DFT results

- ScVO4 (scandium vanadate) in P2/c: DFT-PBEsol calculated Eg 1.9 eV; vs expt.: ScVO4 (I41/amd): optical gap 3.49 eV (77 K, lowest band of the luminescence excitation spectrum)
- ordered In0.25Ga0.25Al0.5Sb in P-42m: DFT (r2SCAN) electronic density of states near the Fermi level (within about 0.4 eV) 0.384 states/eV per atom
- ScAgSe2 in P-3m1, (10-10) surface, 13.4-Å-thick slab: DFT (r2SCAN) VBM depth below vacuum 5.6 eV
- CdSnZn2Te4 in I-4, Sb_Cd defect, on 1 of 4 sublattice sites: r2SCAN+rVV10 (remark: doubtful: it includes the strain energy of another functional's geometry) substitution energy E_sub 2.2 eV
- Hf2ZrTaSi2 in Fmm2, W_Hf defect, on 1 of 12 sublattice sites: r2SCAN+SOC electronic density of states near the Fermi level (within about 0.4 eV) 0.439 states/eV per atom
- YScAu2Ga2 in P-3m1, (11-20) surface, 8.8-Å-thick slab: SevenNet-0 (machine-learned potential) surface formation energy 1.0 J/m^2
- Hf4TiV2N7 in R3m, Nb_Hf defect (site 4 of 4), doped with 8.33% niobium: DFT-PBEsol (remark: doubtful: the cells may differ in a second way, such as a distortion that only some of them made, so their differences needn't come from the stated change) electronic density of states near the Fermi level (within about 0.4 eV) 0.428 states/eV per atom, DOS spin polarization near EF 1.92 %, total spin moment ms of the cell 0.310 μ_B, max. atomic spin moment ms 0.724 μ_B
- CuSn4 in P4/nbm, (100) surface, 12.6 Å film: hybrid DFT (HSE06) calculated Eg 0.0 eV
- TlAsF6 (thallium hexafluoroarsenate) in R-3: DFT-PBEsol volume per atom 16 Å3/atom
- ordered Sc0.6Ga0.4N in Immm, (010) surface, 4.4-Å-thick slab: DFT (r2SCAN) VBM depth below vacuum 4.2 eV
- AlB2-type scandium diboride in P6/mmm, (10-11) surface, 17.1-Å-thick slab: DFT (r2SCAN) mean nearest-neighbour distance 2.016 Å, film thickness (nucleus to nucleus) 15.35 Å, shortest interatomic distance 1.736 Å
- Zr2TaFe, (110) surface slab, roughly 9 Å in thickness, outermost Fe sites occupied by Ru: DFT (r2SCAN) electronic density of states near the Fermi level (within about 0.2 eV) 0.852 states/eV per atom
- Rb2Te5 in C2/m, neutral Rb interstitial, 28-atom cell: DFT-PBEsol calculated ε(lowest unoccupied) − ε(highest occupied) 0.000 eV
- Ta6NbCo6 in R-3m, (10-11) surface, 8.4 Å film: DFT-PBEsol electron work function 4.4 eV
- TaW3Se6Te2 in P-6m2, neutral V_W defect (next to 6 Se), 36-atom supercell, referenced to the pure elements: hybrid DFT (HSE06) (remark: doubtful: it includes the strain energy of another functional's geometry) E_f 5.4 eV
- ordered Mg0.5Cd0.5Se in I-42d: DFT-PBEsol formation energy per atom -0.9 eV/atom